First-principles data

According to PBEsol, $\mathrm{Sn_{B}}$ in a sheet of boron nitride (under +1.6% of biaxial strain in its plane, 1 in 16) (remark: doubtful) has an ionization energy of 5.33 eV.
According to PBE, a film, in (110) orientation, of indium monoantimonide (about 9 Å thick, with As for the outermost Sb) has an ionization energy of 4.75 eV.
At the HSE06@PBE level, a cadmium(II) telluride(110) slab (9.2 Å film) shows an ionization energy of 5.68 eV. Measurements on the (110) surface of CdTe (F-43m) find an ionisation energy of 5.78 eV ((110) face).
At the PBEsol level, a B1 magnesium monosulfide(001) slab (5.2 Å film) shows an ionization energy of 5.81 eV.
According to PBE+rVV10L, a sheet of Bi4Te3S3 has an ionization energy of 5.58 eV.
According to PBEsol, an InGa$_5$As$_6$(10$\bar{1}$0) slab (space group P31m, #157) (18.2 Å film) has an ionization energy of 4.90 eV.
According to HSE06, the (100) surface of Cd3SeTe2 (space group I-4m2) (4.5 Å film) has an ionization energy of 5.87 eV.
According to LDA+U, a two-dimensional crystal of GeCrTe$_3$ (space group R$\bar{3}$, #148) (1 layer) has an ionization energy of 5.06 eV.
At the PBE level, a CdZnS$_2$(11$\bar{2}$0) slab (space group P3m1, #156) (6.0 Å film) shows an ionization energy of 6.11 eV.
According to r2SCAN+D3(BJ), the (11-20) surface of InGaPAs (space group R3m) (12.4 Å film) has an ionization energy of 5.30 eV.
At the r²SCAN level, a TaVO$_5$(010) slab (space group P2$_1$/m, #11) (3.7 Å film) shows an ionization energy of 7.20 eV.
According to r2SCAN+D3(BJ), a Ba$_2$S$_3$(110) slab (space group I4$_1$md, #109) (8.6 Å film) has an ionization energy of 4.30 eV.
At the LDA level, $\mathrm{Bi_{Se}}$ in a sheet of Al$_2$TeSe (1 in 12) (remark: doubtful) shows an ionization energy of 5.34 eV.
At the r²SCAN level, an Al$_3$NPAs(11$\bar{2}$0) slab (space group P3m1, #156) (3.7 Å film) shows an ionization energy of 5.75 eV.
At the r²SCAN level, a B3 magnesium telluride(110) slab (6.9 Å film) shows an ionization energy of 5.93 eV.
At the HSE06+D3(BJ) level, a HgZnSeTe(11$\bar{2}$0) slab (space group P3m1, #156) (8.6 Å film) shows an ionization energy of 5.97 eV.
According to revPBE+D3(BJ), a two-dimensional crystal of InAlSe$_2$ (remark: doubtful) has an ionization energy of 5.95 eV.
At the PBEsol level, a dilithium oxide(111) slab (space group Fm$\bar{3}$m, #225) (10.5 Å film) shows an ionization energy of 3.92 eV.
At the PBE level, a hafnium zirconate(100) slab (space group Cmmm, #65) (10.4 Å film) shows an ionization energy of 6.92 eV.
According to LDA, a sheet of W2SSe3 (space group C2/m) (2 layers) has an ionization energy of 5.52 eV.
According to PBEsol, a Bi$_2$Sb$_2$S$_3$Te$_3$(010) slab (space group Cm, #8) (6.2 Å film) (remark: doubtful: the cell's symmetry or starting geometry may have kept it from a lower structure) has an ionization energy of 4.91 eV.
At the PBE level, the (11-20) surface of In2GaAlSb4 (space group R3m) (9.1 Å film) shows an ionization energy of 4.64 eV.
At the r²SCAN level, a film, in (110) orientation, of ZrSnS$_4$ (about 8 Å thick ({100} on the underlying cubic axes), with Se for the outermost S) shows an ionization energy of 6.27 eV.
According to PBEsol, a film, in (100) orientation, of GaAl$_2$As$_3$ (about 8 Å thick ({110} on the underlying cubic axes), with P for the outermost As) has an ionization energy of 5.29 eV.
According to revPBE, a MgSnAs$_2$(11$\bar{2}$0) slab (space group R3m, #160) (4.3 Å film) has an ionization energy of 5.28 eV.
According to PBEsol, the (11-20) surface of Ga5PAs4 (space group R3m) (7.9 Å film) has an ionization energy of 5.03 eV.
At the RPBE level, the (10-10) surface of wurtzite InN (space group P63mc) (6.2 Å film) shows an ionization energy of 5.00 eV.
According to HSE06@PBE, the (100) surface of β-Ga2O3 (space group C2/m) (18.2 Å film) has an ionization energy of 8.38 eV.
At the PBE level, a WRuO$_4$(100) slab (space group P$\bar{4}$2$_1$m, #113) (7.1 Å film) shows an ionization energy of 5.70 eV.
At the LDA level, the (100) surface of CdHgZnTe3 (space group Imm2) (9.0 Å film) shows an ionization energy of 5.23 eV.
According to LDA, a two-dimensional crystal of rhombohedral bismuth(III) iodide (space group R$\bar{3}$, #148) (1 layer) has an ionization energy of 6.60 eV. When BiI3 (R-3) is measured, the ionisation energy is 6.3 eV (film, ultraviolet photoelectron spectroscopy).
According to PBEsol, the (110) surface of AlInGaPSb2 (space group C2221) (5.7 Å film) has an ionization energy of 4.43 eV.